Computed values

With DFT-PBEsol, we obtain for Ti3Mg2 (R-3m) (-2.4% biaxial strain in the (0001) plane, other dimensions held) a net magnetization of 0.36 μB per atom.

Calculations on Zn$_{4}$OTe$_{3}$ (P$\bar{4}$3m) with TM (remark: doubtful) yield a DOS within ~0.2 eV of E$_{F}$ of 0.263 states/eV per atom.

Calculations on copper(II) cyanamide (P2$_{1}$/c) with DFT (LDA) yield a DOS within ~0.4 eV of E$_{F}$ of 0.438 states/eV per atom.

With AM05, we obtain for ordered MoAs$_{0.5}$P$_{0.5}$ (Pmc2$_{1}$) a DOS within ~0.2 eV of E$_{F}$ of 0.544 states/eV per atom.

Calculations on In2Al5As4P3 (R3m) with DFT-PBEsol (remark: doubtful) yield an ε(0) of 12.2.

With DFT-r2SCAN, we obtain for Hf$_{4}$CN$_{3}$ (Pmmm) a Debye temperature from elastic wave velocities of 536.6 K.

Calculations on Hg$_{3}$SSe$_{2}$ (P3m1) (at 2 GPa) with DFT-PBEsol (remark: without LO-TO splitting) yield a highest optical phonon frequency at Γ of 278 cm-1.

Calculations on Ga$_{2}$LiSc (R$\bar{3}$m) with DFT-r2SCAN yield a ρ of 4.531 g/cc, a mean distance to the closest neighbouring atom of 2.619 angstrom, a cell parameter a of 4.207 angstrom, a c of 13.72 angstrom and a ⟨d$_{NN}$⟩ (Li site, 6-fold coordination) of 2.517 angstrom.

Calculations on lanthanum indium oxide (P6$_{3}$/mmc) (-2% uniaxial strain along [11-20]) with DFT-r2SCAN (remark: without LO-TO splitting) yield a highest optical phonon frequency at Γ of 633 cm-1.

Calculations on FeLiF$_{6}$ (R$\bar{3}$) (on the lattice of LiOsF6) with DFT-PBEsol (remark: doubtful: two programs disagree under PBEsol) yield a maximum spin magnetic moment on a single atom of 2.217 μB.

Calculations on molybdenum monophosphide (P6$_{3}$/mmc) with PET-OMAD-S (machine-learned potential) yield a Debye temperature from elastic wave velocities of 560.6 K. In experiments on MoP (hexagonal WC-type, P-6m2), the Debye temperature is 573 K (single crystal, calorimetric, specific heat).

With PET-OMat-S (machine-learned potential), we obtain for Cu$_{8}$NiTi$_{3}$ (P$\bar{3}$m1) an elastic stiffness coefficient c$_{44}$ of 40.27 GPa, a Poisson's ratio from the Hill-averaged bulk and shear moduli of 0.403, an aggregate compressional wave velocity V$_{P}$ of 4.641 km s⁻¹, a S-wave velocity of the polycrystalline material of 1.872 km s⁻¹ and a Debye temperature from elastic wave velocities of 269.0 K.